Computed values

compound & space group & case & theory & remark & result & measured \\
\hline
tetragonal MnZnSi & No. 139 & - & DFT-HSE06 & - & calculated E_gap 0.00 eV & - \\
scheelite scandium vanadate & - & +1.5% (001) biaxial strain & DFT-PBEsol & - & calculated E_gap 2.38 eV & unstrained ScVO4 (I41/amd): optical gap = 3.49 eV (77 K, lowest band of the luminescence excitation spectrum) \\
trigonal Pd3TeSe5 & No. 156 & - & r2SCAN+D3(BJ) & - & formation energy from the elements -0.32 eV atom⁻¹ & - \\
tetragonal NbMo2Pt & No. 123 & - & PET-MAD-S 1.6 (machine-learned potential) & - & volume 16.0 Å3/atom & - \\
tetragonal ScPt2In & No. 119 & - & HISS & - & density of states N(E) averaged over approximately EF ± 0.2 eV 0.229 states/eV per atom; avg. Fermi velocity vF 9.299 10⁵ m/s & - \\
rhombohedral B4PAsSb2 & No. 160 & under uniaxial strain of +1% in the [11-20] direction & DFT (LDA) & - & volume 15.1 Å3/atom & - \\
cubic FeIr7 & No. 225 & at a pressure of 5 GPa & DFT-HSE06 & not the ground state & spin polarisation in the vicinity of the Fermi level -3.92 %; largest local spin magnetic moment μ_spin 3.724 Bohr magnetons & - \\
tetragonal Be2SnGeAs4 & No. 82 & +1% (001) biaxial strain & mBEEF & - & strain energy 1.823 meV/atom; average in-plane stress (σxx + σyy)/2 (tensile > 0) 1.419 GPa & - \\
tetragonal Ca4BiTeSBr & No. 119 & - & BEEF-vdW & doubtful & direction-averaged hole mass mh (harmonic mean) 0.503 mₑ & - \\
monoclinic Cd6S5Te & No. 8 & - & DFT-PBEsol & - & calculated E_gap 0.22 eV & - \\
Al6NP4As & P3m1 & - & DFT-PBEsol & doubtful: the gap is so narrow that the bands may be inverted & average electron effective mass 0.20 mₑ & - \\
rhombohedral InB4N3As2 & No. 160 & - & DFT (LDA) & doubtful: it includes the strain energy of another functional's geometry & formation energy from the elements -0.05 eV atom⁻¹ & - \\
Cd3Zn2Te5 & Imm2 & - & DFT-r2SCAN & - & length of lattice vector a 4.496 Å; unit-cell edge length b 22.65 Å; unit-cell edge length c 6.366 Å; crystallographic density Dx 5.666 g/cm^3; nearest-neighbor distance averaged over all atoms 2.719 Å & - \\
monoclinic La4SiSeS2 & No. 10 & same cell size and shape as Y4SiSeS2 & AM05 & - & density of states N(E) averaged over approximately EF ± 0.2 eV 0.393 states/eV per atom & - \\
cubic NiMnCr4Se8 & No. 216 & - & DFT (LDA) & doubtful & magnetic moment per atom 1.07 μB/atom & - \\
orthorhombic YSc2GaN4 & No. 65 & -2.4% (001) biaxial strain & PET-OMat-S (machine-learned potential) & - & strain energy 16.11 meV/atom; average in-plane stress (σxx + σyy)/2 (tensile > 0) -9.207 GPa & - \\
monoclinic CdAg2Zn & No. 12 & - & DFT-HSE06 & - & calculated E_gap 0.00 eV & - \\
triclinic In2Ga4NP4As & No. 1 & biaxially strained by +1% in the (100) plane, cell otherwise fixed & r2SCAN+rVV10 & - & strain energy 2.571 meV/atom; average in-plane stress (σxx + σyy)/2 (tensile > 0) 1.983 GPa & - \\
tetragonal Sn2SiGeO8 & No. 119 & - & DFT-PBEsol & - & lowest zone-center optical phonon frequency (negative if imaginary) 106.6 cm⁻¹; direction-averaged optical dielectric constant 4.289; polarization-averaged long-wavelength refractive index 2.071; signed birefringence (nε − nω) 0.055 & - \\
tetragonal Cs2AuCdI & No. 129 & at a pressure of 4 GPa & DFT-HSE06 & without LO-TO splitting & highest Γ-point phonon frequency 119 cm⁻¹ & - \\
rhombohedral MgAl2SnO6 & No. 146 & - & DFT-HSE06 & - & calculated min. direct gap 5.226 eV & - \\
trigonal tin dioxide & No. 154 & - & MACE-MPA-0 (machine-learned potential) & - & formation energy from the elements -1.48 eV atom⁻¹ & SnO2 (tetragonal, P42/mnm): formation enthalpy = -580.7 kJ/mol (298 K) \\
orthorhombic Sn2SiC3 & No. 44 & - & PET-OMAD-S (machine-learned potential) & - & G_VRH 96.69 GPa; Hill Young's modulus EH 240.0 GPa; highest Γ-point phonon frequency of the simulation cell 765.3 cm⁻¹; mixing energy relative to SiC and SnC in the F-43m structure 58.77 meV/atom; Poisson's ratio from the Hill-averaged bulk and shear moduli 0.241; Vickers hardness HV from an empirical formula 14.60 GPa & - \\
TaPO5 & P4/nmm & - & DFT-r2SCAN & without LO-TO splitting & highest Γ-point phonon frequency 1184 cm⁻¹ & - \\
orthorhombic BaCa2O3 & No. 71 & - & AFQMC & - & crystal binding energy relative to isolated atoms 5.257 eV atom⁻¹ & - \\
cubic TiNbVW & No. 216 & at a pressure of 6 GPa & HSEsol+SOC & without LO-TO splitting & highest Γ-point phonon frequency 250 cm⁻¹ & - \\
trigonal Ga2SeS & No. 156 & - & HSE06+D3 & - & lowest zone-center optical phonon frequency (negative if imaginary) 12.90 cm⁻¹ & - \\
orthorhombic Rh3AsP & No. 24 & +1.6% (100) biaxial strain & PET-OMat-S (machine-learned potential) & without LO-TO splitting & highest Γ-point phonon frequency 368 cm⁻¹ & - \\
cubic argon & No. 223 & - & r2SCAN+D3(BJ) & doubtful: two programs disagree under rVV10 & volume 39.6 Å3/atom & - \\
KNa2VO4 & I-42m & - & DFT-HSE06 & - & formation energy from the elements -2.23 eV atom⁻¹ & - \\
rhombohedral Al7PAs5Sb & No. 160 & same cell size and shape as Ga7PAs5Sb & DFT-PBEsol & - & calculated min. direct gap 0.742 eV & - \\
rhombohedral KInS2 & No. 166 & - & WC & - & volume 23.9 Å3/atom & KInS2 (C2/c): volume = 27.91 Å³/atom (diffraction) \\